Formula; Space group; Case; Theory; Result; measured
Ir2NiCuAl6; Amm2; under an applied pressure of 5 GPa; r2SCAN meta-GGA; "cell parameter a 4.364 angstrom; lattice constant b 4.365 angstrom; lattice constant c 13.81 angstrom; mass density 8.438 g/cc; average nearest-neighbor distance 2.525 angstrom; minimum first-shell distance around Ni 2.482 angstrom"; -
Ba2AuP; R3m; -; HSE06 hybrid DFT; "cell parameter a 4.645 angstrom; lattice constant c 24.14 angstrom; mass density 5.550 g/cc; average nearest-neighbor distance 3.262 angstrom"; -
Hg2SSe; R3m; R3m site ordering, fraction of unlike pairs = 50%; r2SCAN meta-GGA; "cell parameter a 4.286 angstrom; lattice constant c 42.08 angstrom; mass density 7.623 g/cc; average nearest-neighbor distance 2.596 angstrom"; -
C2H8ZnN2O4Te2; P21/c; at 8 GPa; r²SCAN+rVV10; "cell parameter a 7.216 angstrom; lattice constant b 9.411 angstrom; lattice constant c 6.026 angstrom; mass density 3.714 g/cc; average nearest-neighbor distance 1.175 angstrom; mean distance d_avg of the 6 nearest atoms from the Zn site 2.077 angstrom"; -
C4H12I4N2; P-1; -; HSE06+D3; "cell parameter a 6.466 angstrom; lattice constant b 7.577 angstrom; lattice constant c 8.217 angstrom; mass density 3.021 g/cc; average nearest-neighbor distance 1.361 angstrom; minimum first-shell distance around H 1.033 angstrom"; a = 6.515, b = 7.495, c = 8.13 Å (single crystal, 295 K, single-crystal X-ray diffraction, on the paper's own axes)
Y2OsPt3Si4; P-4m2; (001) plane strained biaxially by -2.4%; r2SCAN meta-GGA; "cell parameter a 4.028 angstrom; lattice constant c 10.19 angstrom; mass density 10.71 g/cc; average nearest-neighbor distance 2.552 angstrom; minimum first-shell distance around Si 2.413 angstrom; longest Si–neighbour distance in the first coordination sphere 2.421 angstrom"; -
MnPdNiGa; I-4m2; -; DFT (PBEsol); "cell parameter a 3.815 angstrom; lattice constant c 7.085 angstrom; mass density 9.333 g/cc; average nearest-neighbor distance 2.603 angstrom; minimum first-shell distance around Ga 2.603 angstrom; longest Ga–neighbour distance in the first coordination sphere 2.698 angstrom"; -
V3GaC2; P63/mmc; -; r2SCAN meta-GGA; "cell parameter a 2.919 angstrom; lattice constant c 17.62 angstrom; mass density 6.295 g/cc; average nearest-neighbor distance 2.128 angstrom"; -
TaWIr3Co3; Amm2; under an applied pressure of 20 GPa; r2SCAN meta-GGA; "cell parameter a 4.236 angstrom; lattice constant b 5.299 angstrom; lattice constant c 9.017 angstrom; mass density 18.35 g/cc; average nearest-neighbor distance 2.545 angstrom; minimum first-shell distance around W 2.515 angstrom"; -
MgZn3Hg2Te6; C2; -; HSE06 hybrid DFT; "cell parameter a 6.304 angstrom; lattice constant b 19.10 angstrom; lattice constant c 6.325 angstrom; mass density 6.049 g/cc; average nearest-neighbor distance 2.706 angstrom; lattice angle β of the conventional cell 90.02 °"; -
Ta3VMn4Co8; Pm-3m; (111) plane strained biaxially by +1.5%; DFT (PBEsol); "cell parameter a 5.864 angstrom; mass density 10.59 g/cc; average nearest-neighbor distance 2.483 angstrom; minimum first-shell distance around Co 2.451 angstrom; longest Co–neighbour distance in the first coordination sphere 2.997 angstrom; out-of-plane strain normal to (111) -1.042 %"; -
Ag2Cu2Al; Imm2; uniaxial strain ∥ [100]: -1%; r2SCAN meta-GGA; "cell parameter a 2.858 angstrom; lattice constant b 3.534 angstrom; lattice constant c 14.25 angstrom; mass density 8.534 g/cc; average nearest-neighbor distance 2.648 angstrom; minimum first-shell distance around Al 2.589 angstrom"; -
HfPt2Se5Te; P3m1; (0001) plane strained biaxially by -0.75%; r²SCAN+rVV10; "cell parameter a 3.730 angstrom; lattice constant c 17.38 angstrom; mass density 8.650 g/cc; average nearest-neighbor distance 2.581 angstrom; minimum first-shell distance around Hf 2.642 angstrom; longest Hf–neighbour distance in the first coordination sphere 2.861 angstrom"; -
In2AlP2As; I4/mmm; -; DFT (PBEsol); "cell parameter a 3.805 angstrom; lattice constant c 16.25 angstrom; mass density 5.553 g/cc; average nearest-neighbor distance 2.628 angstrom"; -
SnPt2Se6; C2/m; -; r²SCAN+D3(BJ); "cell parameter a 11.80 angstrom; lattice constant b 3.746 angstrom; lattice constant c 10.36 angstrom; mass density 7.764 g/cc; average nearest-neighbor distance 2.529 angstrom; lattice angle β of the conventional cell 113.4 °"; -
Ti3Pt3Ge2Si; Imm2; +0.8% biaxial strain in the (001) plane; r2SCAN meta-GGA; "cell parameter a 4.220 angstrom; lattice constant b 12.67 angstrom; lattice constant c 5.869 angstrom; mass density 9.552 g/cc; average nearest-neighbor distance 2.545 angstrom; minimum first-shell distance around Pt 2.518 angstrom"; -